Relaxed structures from a DFT study of K on Ge's site in GeSe2 (I-42d)

They can include metastable forms and reference structures, such as a clean host or a free molecule. Learned potentials proposed many of the starting structures, and made any amorphous part.

A periodic cell (Ge15KSe32, charge -2, net moment 1 μB), relaxed in HSE06:
48
Lattice="-11.5864 0 0 0 -11.5864 0 -5.7932 -5.7932 9.6418" pbc="T T T"
Ge -5.79 -11.568 0.008
K -0.144 -11.586 0.217
Se -7.24 -7.312 1.091
Se -4.371 -4.376 1.092
Se -10.295 -4.278 1.21
Se -7.193 -1.451 1.237
Se -4.402 -10.148 1.291
Se -9.689 -9.685 1.271
Se -1.305 -7.229 1.282
Se -2.056 -2.008 1.441
Ge -5.762 -2.941 2.343
Ge -11.247 -8.573 2.42
Ge -5.806 -8.631 2.431
Ge -11.882 -3.087 2.519
Se -10.338 -13.091 3.418
Se -12.833 -10.071 3.462
Se -4.232 -7.254 3.524
Se -4.148 -13.239 3.574
Se -7.249 -4.277 3.579
Se -7.151 -9.95 3.844
Se -10.123 -7.065 3.873
Se -13.038 -4.594 3.917
Ge -14.367 -8.751 4.677
Ge -8.788 -2.81 4.67
Ge -8.637 -8.492 4.979
Ge -14.474 -3.116 5.026
Se -7.338 -12.857 5.721
Se -4.257 -10.257 5.764
Se -12.947 -7.303 5.847
Se -10.227 -4.252 5.8
Se -13.042 -13.116 6.069
Se -10.111 -10.008 6.091
Se -7.265 -7.041 6.227
Se -4.334 -4.502 6.237
Ge -14.485 -11.586 7.158
Ge -8.696 -11.55 7.165
Ge -8.721 -5.405 7.237
Ge -14.443 -6.122 7.277
Se -7.583 -15.407 8.322
Se -7.165 -10.182 8.334
Se -13.058 -16.079 8.367
Se -15.916 -13.013 8.373
Se -10.028 -13.026 8.45
Se -13.101 -10.169 8.446
Se -15.589 -7.648 8.442
Se -10.069 -7.042 8.39
Ge -11.604 -11.63 9.559
Ge -5.782 -11.615 9.611

A periodic cell (Ge15KSe32, charge -2, net moment 1 μB), relaxed in HSE06:
48
Lattice="-11.5864 0 0 0 -11.5864 0 -5.7932 -5.7932 9.6418" pbc="T T T"
Ge -11.586 -5.804 0.124
Ge -5.803 -5.771 0.116
Ge -5.791 -11.583 0.241
Se -10.693 -10.793 1.113
Se -0.775 -0.86 1.131
Se -1.437 -7.34 1.222
Se -10.105 -4.303 1.226
Se -7.152 -7.297 1.319
Se -4.418 -4.289 1.322
Se -7.258 -1.425 1.445
Se -4.321 -10.189 1.471
Ge -11.779 -9.03 2.392
Ge -11.333 -2.623 2.4
Ge -5.722 -8.672 2.641
Ge -5.844 -2.904 2.639
Se -10.032 -7.657 3.169
Se -13.137 -3.929 3.152
Se -4.42 -12.947 3.736
Se -7.151 -10.213 3.741
Se -9.948 -13.057 3.844
Se -13.237 -10.106 3.793
Se -7.147 -4.335 3.947
Se -4.436 -7.242 3.955
Ge -14.335 -14.26 4.747
Ge -8.812 -8.89 4.754
Ge -8.734 -14.665 5.342
Se -10.724 -4.792 5.341
Ge -14.456 -8.508 5.384
Se -12.497 -6.893 5.42
Se -3.831 -4.384 5.915
Se -7.231 -12.766 6.011
Se -4.352 -10.401 6.033
Se -7.722 -7.21 5.971
Se -12.922 -13.004 6.146
Se -10.224 -10.165 6.135
Ge -13.801 -5.784 7.03
Ge -9.421 -5.816 6.984
Ge -14.481 -11.657 7.342
Ge -8.678 -11.515 7.336
Se -8.327 -15.552 7.84
K -5.837 -5.644 7.782
Se -15.039 -7.489 7.928
Se -10.126 -12.963 8.545
Se -12.843 -15.874 8.588
Se -15.895 -13.064 8.636
Se -13.078 -10.173 8.554
Se -7.269 -10.115 8.645
Se -10.26 -7.281 8.633

A periodic cell (Ge15KSe32, charge -3), relaxed in HSE06 with forces of up to 0.12 eV/Å left:
48
Lattice="-11.5864 0 0 0 -11.5864 0 -5.7932 -5.7932 9.6418" pbc="T T T"
Ge -11.584 -5.83 0.12
Ge -5.809 -5.802 0.092
Ge -5.79 -11.565 0.28
Se -10.669 -10.801 0.931
Se -0.741 -0.869 0.95
Se -1.43 -7.352 1.228
Se -10.094 -4.316 1.198
Se -7.172 -7.295 1.325
Se -4.406 -4.32 1.275
Se -4.344 -10.163 1.535
Se -7.246 -1.415 1.487
Ge -11.761 -9.1 2.32
Ge -11.31 -2.572 2.299
Ge -5.812 -2.928 2.615
Ge -5.761 -8.661 2.689
Se -13.079 -3.9 3.105
Se -10.068 -7.681 3.166
Se -9.954 -12.979 3.735
Se -4.384 -12.963 3.698
Se -13.189 -10.148 3.741
Se -7.215 -10.202 3.764
Se -7.154 -4.284 3.939
Se -4.446 -7.273 4
Ge -14.272 -14.242 4.705
Ge -8.861 -8.877 4.786
Ge -8.8 -14.579 5.295
Se -10.755 -4.808 5.424
Ge -14.43 -8.569 5.46
Se -12.38 -6.805 5.464
Se -3.732 -4.381 5.862
Se -7.204 -12.779 6.022
Se -4.445 -10.454 6.044
Se -7.778 -7.208 6.011
Se -12.918 -12.964 6.138
Se -10.239 -10.191 6.17
Ge -13.764 -5.794 7.069
Ge -9.397 -5.751 7.114
Ge -14.533 -11.671 7.328
Ge -8.663 -11.54 7.342
K -5.835 -5.532 7.561
Se -15.079 -7.404 8.02
Se -8.333 -15.669 8.223
Se -10.11 -13.002 8.543
Se -13.106 -10.2 8.546
Se -12.844 -15.852 8.626
Se -10.366 -7.3 8.625
Se -15.892 -13.105 8.655
Se -7.266 -10.133 8.652

A periodic cell (Ge15KSe32, charge +3), relaxed in DD-RSH-CAM:
48
Lattice="-11.5864 0 0 0 -11.5864 0 -5.7932 -5.7932 9.6418" pbc="T T T"
Ge -5.847 -5.72 0.144
Ge -11.503 -5.708 0.176
Se -12.038 -0.795 0.982
Se -1.186 -7.487 1.119
Se -7.22 -7.41 1.123
Se -4.381 -10.747 1.238
Se -10.305 -10.822 1.268
Se -10.033 -4.302 1.353
Se -4.484 -4.283 1.418
Se -7.469 -1.491 1.52
Ge -5.699 -8.693 2.338
Ge -11.449 -9.032 2.373
Ge -11.324 -2.607 2.402
Ge -5.95 -2.91 2.661
Se -13.093 -3.901 3.234
Se -4.178 -7.204 3.292
Se -13.173 -10.314 3.413
Se -9.963 -7.547 3.447
Se -6.874 -10.073 3.843
Se -9.986 -12.993 3.901
Se -4.586 -12.978 3.891
Se -7.248 -4.42 3.896
Ge -14.236 -8.542 4.488
Ge -14.436 -14.303 4.76
Ge -8.518 -8.695 4.931
Ge -8.801 -3.059 5.043
Se -12.637 -7.143 5.421
Se -4.052 -4.595 5.633
Se -10.483 -4.536 5.784
Se -13.049 -12.875 6.047
Se -9.932 -10.229 6.022
Se -4.109 -9.483 6.278
Se -7.347 -13.33 6.394
Se -7.473 -7.085 6.382
Ge -14.17 -6.056 6.792
Ge -14.371 -11.405 7.329
Ge -9.355 -5.929 7.315
Ge -8.621 -11.601 7.436
Se -15.567 -7.734 7.853
K -5.823 -15.648 8.159
Se -10.597 -7.614 8.344
Se -13.247 -16.236 8.441
Se -15.842 -12.803 8.471
Se -10.193 -12.902 8.593
Se -7.187 -10.124 8.606
Se -12.987 -10.022 8.584
Se -8.866 -15.867 9.059
Ge -11.91 -6.186 9.626

A periodic cell (Ge15KSe32, charge +2, net moment 1 μB), relaxed in DD-RSH-CAM with forces of up to 0.12 eV/Å left:
48
Lattice="-11.5864 0 0 0 -11.5864 0 -5.7932 -5.7932 9.6418" pbc="T T T"
Ge -11.493 -5.758 0.138
Ge -5.851 -5.682 0.124
Se -7.171 -7.396 1.138
Se -12.163 -0.781 1.051
Se -4.309 -10.708 1.243
Se -1.241 -7.443 1.162
Se -10.411 -10.816 1.253
Se -10.043 -4.274 1.261
Se -4.454 -4.295 1.415
Se -7.414 -1.487 1.495
Ge -11.515 -9.009 2.402
Ge -5.674 -8.674 2.39
Ge -11.343 -2.621 2.358
Ge -5.896 -2.893 2.653
Se -13.081 -3.937 3.213
Se -10.013 -7.517 3.442
Se -4.175 -7.253 3.45
Se -13.154 -10.285 3.523
Se -9.973 -13.015 3.841
Se -6.97 -10.096 3.751
Se -4.542 -12.947 3.859
Se -7.205 -4.422 3.865
Ge -14.399 -14.298 4.734
Ge -14.318 -8.647 4.729
Ge -8.551 -8.689 4.887
Ge -8.793 -3.083 4.987
Se -12.719 -7.204 5.624
Se -10.459 -4.586 5.718
Se -3.995 -4.543 5.655
Se -9.946 -10.236 5.993
Se -13.004 -12.958 6.082
Se -4.189 -9.823 6.208
Se -7.457 -7.113 6.339
Se -7.369 -13.354 6.369
Ge -14.204 -5.982 6.964
Ge -14.399 -11.47 7.277
Ge -9.331 -5.942 7.291
Ge -8.631 -11.611 7.4
Se -15.731 -7.347 8.045
K -5.847 -15.722 8.1
Se -13.04 -16.116 8.442
Se -10.531 -7.613 8.382
Se -15.793 -12.892 8.53
Se -7.146 -10.164 8.533
Se -13.039 -10.043 8.543
Se -10.201 -12.89 8.582
Se -8.899 -15.817 9.001
Ge -11.837 -6.144 9.639

A periodic cell (Ge15KSe32, charge +1), relaxed in DD-RSH-CAM:
48
Lattice="-11.5864 0 0 0 -11.5864 0 -5.7932 -5.7932 9.6418" pbc="T T T"
Ge -5.478 -11.247 0.092
Ge -5.765 -5.886 0.086
Ge -0.121 -5.87 0.089
Se -1.185 -11.394 0.307
Se -10.75 -10.429 0.943
Se -1.571 -7.342 1.241
Se -10.516 -4.233 1.22
Se -4.419 -4.234 1.152
Se -7.126 -7.288 1.411
Se -7.178 -0.896 1.397
Se -4.159 -10.105 1.624
Ge -12.152 -2.55 2.135
Ge -11.708 -8.796 2.376
Ge -5.894 -2.965 2.44
Ge -5.691 -8.64 2.689
Se -10.253 -12.99 3.304
Se -10.088 -7.426 3.382
Se -7.5 -4.324 3.403
Se -13.1 -4.281 3.633
Se -4.494 -13.206 3.802
Se -13.034 -10.152 3.78
Se -7.093 -10.125 3.883
Se -4.289 -7.175 3.892
Ge -8.978 -2.846 4.559
Ge -8.795 -8.777 4.814
Ge -14.351 -8.623 4.973
Ge -3.01 -3.113 4.95
Se -10.386 -4.391 5.643
Se -7.497 -7.06 5.812
Se -12.707 -7.227 5.932
Se -7.499 -13.203 5.955
Se -13.221 -13.098 6.037
Se -10.245 -10.145 6.075
Se -4.228 -10.043 6.199
Se -4.114 -4.61 6.511
Ge -8.861 -5.527 7.012
Ge -8.869 -11.72 7.171
Ge -14.55 -11.683 7.373
Ge -13.832 -5.77 7.417
Se -7.436 -15.642 8.164
K -5.624 -7.91 8.203
Se -12.598 -15.646 8.425
Se -16.068 -13.087 8.492
Se -10.189 -13.138 8.504
Se -7.476 -10.375 8.495
Se -13.035 -10.31 8.539
Se -9.936 -6.992 8.562
Se -14.37 -7.291 9.263

A periodic cell (Ge15KSe32, net moment 1 μB), relaxed in DD-RSH-CAM:
48
Lattice="-11.5864 0 0 0 -11.5864 0 -5.7932 -5.7932 9.6418" pbc="T T T"
Ge -5.524 -11.413 0.118
Ge -5.779 -5.838 0.142
Ge -0.119 -5.848 0.11
Se -1.157 -11.47 0.309
Se -10.747 -10.445 0.949
Se -10.493 -4.19 1.186
Se -1.586 -7.309 1.253
Se -4.336 -4.329 1.266
Se -7.162 -7.285 1.401
Se -7.034 -1.172 1.418
Se -4.195 -10.105 1.538
Ge -12.064 -2.466 2.133
Ge -11.747 -8.816 2.358
Ge -5.763 -2.934 2.506
Ge -5.732 -8.689 2.638
Se -10.146 -12.977 3.302
Se -10.133 -7.435 3.36
Se -7.355 -4.313 3.516
Se -13.012 -4.17 3.638
Se -13.058 -10.165 3.772
Se -7.182 -10.157 3.8
Se -4.408 -13.144 3.853
Se -4.338 -7.246 3.89
Ge -8.917 -2.868 4.572
Ge -8.821 -8.775 4.779
Ge -14.364 -8.648 4.985
Ge -14.493 -3.003 4.984
Se -7.547 -7.012 5.717
Se -10.387 -4.338 5.689
Se -12.76 -7.175 5.875
Se -7.483 -13.203 6
Se -10.254 -10.139 6.073
Se -13.106 -13.065 6.173
Se -4.226 -10.116 6.172
Se -4.122 -4.497 6.39
Ge -8.879 -5.531 7.031
Ge -8.89 -11.726 7.174
Ge -14.497 -11.639 7.432
Ge -13.97 -5.779 7.367
K -5.75 -7.976 8.023
Se -7.414 -15.69 8.178
Se -12.588 -15.77 8.428
Se -10.257 -13.099 8.499
Se -16.039 -13.046 8.528
Se -7.511 -10.391 8.521
Se -9.884 -7.058 8.551
Se -13.069 -10.216 8.66
Se -14.728 -7.109 9.106

A periodic cell (Ge15KSe32, charge -1), relaxed in DD-RSH-CAM:
48
Lattice="-11.5864 0 0 0 -11.5864 0 -5.7932 -5.7932 9.6418" pbc="T T T"
Ge -5.575 -11.531 0.114
Ge -0.107 -5.854 0.144
Ge -5.774 -5.785 0.247
Se -1.199 -11.518 0.281
Se -10.787 -10.485 0.912
Se -10.462 -4.179 1.172
Se -6.954 -1.514 1.219
Se -1.612 -7.287 1.276
Se -7.181 -7.291 1.42
Se -4.247 -10.153 1.5
Se -4.235 -4.46 1.458
Ge -11.991 -2.409 2.092
Ge -11.805 -8.868 2.334
Ge -5.769 -8.747 2.62
Ge -5.586 -2.857 2.571
Se -10.074 -12.942 3.269
Se -10.198 -7.481 3.343
Se -7.192 -4.24 3.614
Se -12.974 -4.072 3.613
Se -13.097 -10.199 3.78
Se -7.244 -10.215 3.755
Se -4.29 -13.025 3.891
Se -4.376 -7.327 3.912
Ge -8.866 -2.85 4.55
Ge -8.857 -8.802 4.743
Ge -14.398 -14.475 5.011
Ge -14.38 -8.691 5.024
Se -7.613 -6.965 5.574
Se -10.38 -4.284 5.657
Se -12.829 -7.162 5.885
Se -7.497 -13.185 6.041
Se -10.264 -10.135 6.101
Se -4.21 -10.179 6.228
Se -12.994 -13.023 6.269
Se -4.103 -4.365 6.306
Ge -8.892 -5.514 6.99
Ge -8.904 -11.715 7.22
Ge -14.079 -5.749 7.358
Ge -14.439 -11.638 7.512
K -5.883 -7.984 7.833
Se -7.409 -15.708 8.152
Se -12.549 -15.84 8.391
Se -9.833 -7.066 8.508
Se -16.007 -13.052 8.579
Se -10.28 -13.053 8.565
Se -7.5 -10.4 8.556
Se -13.092 -10.166 8.778
Se -15.038 -6.928 8.994

A periodic cell (Ge15KSe32, charge -2, net moment 1 μB), relaxed in DD-RSH-CAM:
48
Lattice="-11.5864 0 0 0 -11.5864 0 -5.7932 -5.7932 9.6418" pbc="T T T"
Se -1.334 -2.272 0.744
Se -4.309 -4.315 0.946
K -1.662 -10.999 1.11
Se -7.231 -1.449 1.053
Se -7.199 -7.179 1.197
Se -4.56 -10.066 1.309
Se -1.297 -7.383 1.333
Se -10.06 -4.732 1.272
Se -10.036 -10.218 1.364
Ge -5.73 -2.889 2.19
Ge -11.622 -3.234 2.268
Ge -11.306 -8.691 2.534
Ge -5.864 -8.556 2.542
Se -10.197 -13.226 3.293
Se -4.225 -13.128 3.417
Se -7.17 -4.32 3.391
Se -4.268 -7.198 3.633
Se -12.974 -4.549 3.744
Se -7.194 -10.019 3.784
Se -10.026 -7.205 3.846
Se -12.799 -9.948 3.974
Ge -8.701 -2.927 4.556
Ge -2.868 -3.018 4.692
Ge -14.494 -8.626 4.953
Ge -8.631 -8.645 5.067
Se -7.295 -12.946 5.591
Se -10.108 -4.399 5.695
Se -13.094 -13.045 5.86
Se -4.354 -10.148 6.047
Se -4.356 -4.273 5.993
Se -10.054 -10.177 6.182
Se -13.219 -7.189 6.288
Se -7.233 -7.219 6.291
Ge -8.627 -11.806 7.145
Ge -14.521 -11.689 7.155
Ge -8.596 -5.444 7.182
Ge -14.615 -5.622 7.423
Se -7.285 -15.462 8.057
Se -12.921 -15.779 8.295
Se -15.922 -13.197 8.303
Se -13.034 -10.299 8.345
Se -10.049 -13.213 8.431
Se -7.209 -10.425 8.395
Se -9.986 -6.933 8.476
Se -16.088 -6.504 8.955
Ge -11.51 -11.678 9.517
Ge -11.648 -17.274 9.568
Ge -17.313 -11.81 9.617

A periodic cell (Ge15KSe32, charge -3), relaxed in DD-RSH-CAM:
48
Lattice="-11.5864 0 0 0 -11.5864 0 -5.7932 -5.7932 9.6418" pbc="T T T"
Ge -5.79 -11.583 0.037
Se -7.217 -7.288 1.143
Se -4.353 -4.287 1.122
Se -10.315 -4.345 1.25
Se -1.906 -1.84 1.224
Se -4.41 -10.164 1.327
Se -9.669 -9.709 1.291
Se -1.292 -7.281 1.266
Se -7.18 -1.457 1.273
Ge -11.245 -8.611 2.421
Ge -11.952 -2.975 2.367
Ge -5.775 -2.938 2.438
Ge -5.806 -8.644 2.463
Se -10.333 -13.085 3.36
Se -12.847 -10.1 3.438
Se -4.231 -7.26 3.537
Se -7.338 -4.33 3.52
Se -13.099 -4.472 3.821
Se -4.457 -13.211 3.877
Se -7.136 -9.967 3.888
Se -10.1 -7.107 3.866
Ge -8.85 -2.84 4.609
Ge -14.323 -8.738 4.662
Ge -8.647 -8.528 5.008
Ge -14.54 -3.064 4.999
Se -7.412 -12.909 5.719
Se -4.194 -10.229 5.784
Se -12.889 -7.28 5.789
Se -10.281 -4.272 5.764
Se -13.065 -13.136 6.1
Se -10.11 -10.037 6.134
Se -7.305 -7.037 6.241
Se -4.284 -4.562 6.248
Ge -14.46 -11.581 7.193
Ge -8.724 -11.626 7.189
Ge -8.796 -5.408 7.228
Ge -14.366 -6.146 7.264
Se -7.705 -15.397 8.338
Se -7.225 -10.229 8.345
Se -13.044 -16.078 8.399
Se -15.92 -13.005 8.366
Se -15.444 -7.711 8.435
Se -10.108 -7.06 8.384
Se -10.07 -13.049 8.513
Se -13.086 -10.166 8.491
K -5.796 -5.741 9.55
Ge -11.574 -11.593 9.626
Ge -5.794 -11.62 9.611

A periodic cell (Ge15KSe32, charge -2, net moment 1 μB), relaxed in DD-RSH-CAM:
48
Lattice="-11.5864 0 0 0 -11.5864 0 -5.7932 -5.7932 9.6418" pbc="T T T"
Ge -5.792 -11.565 0.003
K -0.146 -11.589 0.235
Se -7.231 -7.313 1.094
Se -4.382 -4.378 1.085
Se -10.307 -4.277 1.206
Se -7.181 -1.452 1.235
Se -4.41 -10.149 1.291
Se -9.698 -9.682 1.27
Se -1.297 -7.226 1.278
Se -2.047 -2.008 1.442
Ge -5.761 -2.944 2.345
Ge -11.251 -8.573 2.42
Ge -5.802 -8.63 2.436
Ge -11.881 -3.09 2.523
Se -10.341 -13.092 3.421
Se -12.832 -10.069 3.465
Se -4.228 -7.254 3.526
Se -4.145 -13.243 3.573
Se -7.246 -4.271 3.586
Se -7.148 -9.947 3.842
Se -10.126 -7.067 3.869
Se -13.029 -4.594 3.924
Ge -14.369 -8.755 4.676
Ge -8.789 -2.807 4.67
Ge -8.634 -8.489 4.969
Ge -14.474 -3.121 5.022
Se -7.349 -12.855 5.724
Se -4.251 -10.26 5.767
Se -10.212 -4.253 5.808
Se -12.963 -7.305 5.856
Se -13.049 -13.123 6.067
Se -10.1 -10.003 6.087
Se -7.27 -7.04 6.222
Se -4.329 -4.503 6.235
Ge -14.483 -11.589 7.158
Ge -8.697 -11.546 7.167
Ge -8.713 -5.41 7.245
Ge -14.45 -6.12 7.288
Se -7.568 -15.419 8.322
Se -7.164 -10.181 8.329
Se -13.058 -16.079 8.364
Se -15.918 -13.008 8.368
Se -10.033 -13.022 8.441
Se -13.098 -10.172 8.439
Se -15.602 -7.637 8.448
Se -10.073 -7.039 8.387
Ge -11.608 -11.633 9.553
Ge -5.783 -11.613 9.602

A periodic cell (Ge15KSe32, charge -2, net moment 1 μB), relaxed in DD-RSH-CAM:
48
Lattice="-11.5864 0 0 0 -11.5864 0 -5.7932 -5.7932 9.6418" pbc="T T T"
Ge -11.585 -5.806 0.119
Ge -5.801 -5.772 0.118
Ge -5.79 -11.584 0.24
Se -10.702 -10.79 1.117
Se -0.772 -0.858 1.133
Se -1.429 -7.34 1.219
Se -10.117 -4.303 1.229
Se -7.146 -7.297 1.322
Se -4.426 -4.289 1.326
Se -7.253 -1.422 1.444
Se -4.328 -10.189 1.472
Ge -11.781 -9.028 2.394
Ge -11.335 -2.621 2.403
Ge -5.722 -8.673 2.643
Ge -5.845 -2.901 2.641
Se -13.137 -3.928 3.15
Se -10.031 -7.662 3.17
Se -4.42 -12.952 3.739
Se -7.15 -10.208 3.744
Se -9.945 -13.061 3.843
Se -13.238 -10.104 3.794
Se -7.147 -4.33 3.948
Se -4.435 -7.245 3.955
Ge -14.336 -14.265 4.745
Ge -8.809 -8.887 4.755
Ge -8.736 -14.668 5.342
Se -10.715 -4.786 5.338
Ge -14.454 -8.507 5.378
Se -12.503 -6.896 5.421
Se -3.83 -4.384 5.916
Se -7.242 -12.769 6.013
Se -4.344 -10.398 6.035
Se -7.725 -7.209 5.976
Se -12.933 -13.004 6.146
Se -10.217 -10.164 6.133
Ge -13.801 -5.784 7.025
Ge -9.42 -5.813 6.981
Ge -14.482 -11.656 7.346
Ge -8.678 -11.513 7.339
Se -8.321 -15.556 7.833
K -5.834 -5.646 7.784
Se -15.041 -7.488 7.915
Se -10.126 -12.959 8.544
Se -12.843 -15.882 8.586
Se -15.893 -13.065 8.636
Se -13.075 -10.178 8.555
Se -7.27 -10.117 8.647
Se -10.26 -7.275 8.628

A periodic cell (Ge15KSe32, charge -3), relaxed in DD-RSH-CAM with forces of up to 0.11 eV/Å left:
48
Lattice="-11.5864 0 0 0 -11.5864 0 -5.7932 -5.7932 9.6418" pbc="T T T"
Ge -11.582 -5.83 0.114
Ge -5.808 -5.801 0.092
Ge -5.789 -11.565 0.279
Se -10.678 -10.799 0.936
Se -0.737 -0.867 0.953
Se -1.419 -7.353 1.223
Se -10.104 -4.316 1.199
Se -7.163 -7.294 1.326
Se -4.415 -4.32 1.279
Se -4.352 -10.163 1.536
Se -7.238 -1.415 1.487
Ge -11.763 -9.099 2.323
Ge -11.312 -2.571 2.3
Ge -5.813 -2.925 2.619
Ge -5.761 -8.661 2.69
Se -13.079 -3.898 3.103
Se -10.067 -7.685 3.166
Se -9.952 -12.984 3.733
Se -4.384 -12.968 3.702
Se -13.19 -10.149 3.741
Se -7.214 -10.196 3.767
Se -7.154 -4.283 3.938
Se -4.444 -7.278 3.998
Ge -14.274 -14.247 4.704
Ge -8.858 -8.873 4.785
Ge -8.8 -14.58 5.291
Se -10.75 -4.803 5.426
Ge -14.426 -8.569 5.455
Se -12.382 -6.807 5.468
Se -3.733 -4.38 5.864
Se -7.213 -12.78 6.026
Se -4.438 -10.452 6.047
Se -7.781 -7.207 6.015
Se -12.93 -12.965 6.138
Se -10.229 -10.191 6.168
Ge -13.765 -5.794 7.064
Ge -9.398 -5.749 7.111
Ge -14.534 -11.67 7.333
Ge -8.663 -11.538 7.347
K -5.832 -5.535 7.564
Se -15.081 -7.402 8.01
Se -8.329 -15.673 8.215
Se -10.113 -12.997 8.54
Se -13.104 -10.204 8.547
Se -12.844 -15.86 8.624
Se -10.366 -7.294 8.621
Se -15.891 -13.106 8.656
Se -7.266 -10.134 8.655
